First-principles data

Within GAM, Te4 V5 (No. 87) is found to have a calculated E_gap of 0.00 eV.
Within optPBE-vdW, Sc3 Tl1 (No. 221) is found to have a formation energy of -0.17 eV/atom.
F6 Ni1 Pd1 (No. 148) (parallel spins) was studied in PBEsol, where its cell volume per atom equals 11.6 Å^3/atom.
Within PBEsol, Ge1 Ni3 Pd2 Si3 (No. 38) (sheared by +2.4% between the [010] and [100] axes) (remark: doubtful) is found to have a density of electronic states g(E) within roughly 0.2 eV on either side of the Fermi level of 0.334 states/eV per atom.
Within r2SCAN, Cr1 Mn2 S6 Si1 (No. 146) is found to have a calculated density of 3.607 g/cm³, a mean nearest-neighbour distance of 2.365 Å, a unit cell dimension a of 6.095 Å, a lattice parameter c of 16.41 Å and an average nearest-neighbor distance at the 6-coordinate Si site of 2.341 Å.
Au1 Cl1 I2 Rb4 (No. 65) was studied in r2SCAN, where its energy per atom referenced to the P2/m atomic arrangement equals 16.54 meV atom⁻¹.
Within PBEsol, K1 Lu1 S2 (No. 166) is found to have a hole effective mass m_h* harmonically averaged over directions of 0.473 m_0, a Hill-averaged shear modulus G_H of 32.36 GPa, a polycrystalline Young's modulus (Hill) of 79.60 GPa, a C11 of 101.1 GPa and a C12 of 25.36 GPa.
Ba1 Mn1 P2 V1 (No. 119) ((001)-plane biaxial strain: -2.25%) was studied in LDA, where its net magnetic moment μ equals 0.14 Bohr magnetons per atom.
ZrTe5 (Cmcm) (-2% biaxial strain in the (001) plane) was studied in r²SCAN+D3(BJ), where its longest center-to-vertex distance in the Te coordination polyhedron equals 3.596 Å and its strain perpendicular to the (001) plane equals 0.973 %.
Pb4 S1 Se2 Te1 (No. 67) was studied in PBEsol, where its energy per atom referenced to the I-4m2 atomic arrangement equals -5.156 meV atom⁻¹.
Cu4 Hf1 Zn1 (No. 216) (uniaxial strain ∥ [110]: -0.5%) was studied in PET-OMat-S (machine-learned potential), where its strain energy equals 0.177 meV atom⁻¹ and its tension-positive uniaxial stress equals -0.823 GPa.
Cu2 Ni1 Sn1 (No. 123) was studied in HSE06, where its bulk modulus K equals 132 GPa.
Co3 Ru1 Sc4 (No. 123) was studied in RPA@r²SCAN (remark: doubtful: it includes the strain energy of another functional's geometry), where its formation energy equals -0.36 eV/atom.
Within r2SCAN, Nb2Mo2AgCu3 (P4mm) is found to have a calculated density of 9.208 g/cm³, a mean nearest-neighbour distance of 2.646 Å, a unit cell dimension a of 3.270 Å, a lattice parameter c of 11.40 Å and a mean first-shell distance at the Nb site of 2.858 Å.
Within r²SCAN+rVV10, CrAs2Se6 (R3) (+0.8% biaxial strain in the (0001) plane) is found to have a density of electronic states g(E) within roughly 0.2 eV on either side of the Fermi level of 0.569 states/eV per atom, a spin polarization around the Fermi energy of 75.37 %, a largest on-site spin moment of 2.935 μ_B, a strain energy of 0.557 meV atom⁻¹ and a ⟨σ_∥⟩ (tension positive) of 0.504 GPa.
tetragonal HfO2 (uniaxial strain ∥ [110]: +0.8%) was studied in PBEsol (remark: doubtful), where its hole effective mass m_h* harmonically averaged over directions equals 1.664 m_0.
Within r2SCAN, Ni1 O3 Pb1 (No. 221) is found to have a cell volume per atom of 10.8 Å^3/atom.
F2 H18 N2 Pd1 Si6 (No. 12) was studied in r²SCAN+rVV10+SOC, where its conduction-band effective mass equals 1.33 m_0.
Within EAM (force field), W3Mo2 (Fmmm) (+1.5% uniaxial strain along [001]) is found to have a strain energy of 4.113 meV atom⁻¹ and a tension-positive uniaxial stress of 5.557 GPa.
Within optB88-vdW, C12H32N2Se9 (No. 5) is found to have a formation energy of -0.09 eV/atom.
CH7F5N6O2S (No. 2) (at 3 GPa) was studied in CHGNet 0.3.0+D3(BJ) (machine-learned potential) (remark: doubtful: it relaxed to a cell whose proportions differ from the given one's by over 8%), where its cell volume per atom equals 8.4 Å^3/atom. As measured, CH7F5N6O2S (P-1) at ambient pressure has a volume of 10.11 Å³/atom (293 K, diffraction).
Within r2SCAN, Mg2 Sn1 Y3 (No. 164) is found to have a bulk modulus K of 53 GPa.
Au6 In1 Sr2 (No. 225) (at 1.5 GPa) was studied in r2SCAN, where its unit cell dimension a equals 9.452 Å, its calculated density equals 11.58 g/cm³, its mean nearest-neighbour distance equals 2.844 Å, its shortest bond length from Au to its first coordination sphere equals 2.697 Å, its longest center-to-vertex distance in the Au coordination polyhedron equals 2.870 Å and its ΔV/V equals -1.971 %.
Hf2 S6 V1 (No. 148) (at 2 GPa) was studied in r²SCAN+D3(BJ), where its cell volume per atom equals 19.6 Å^3/atom.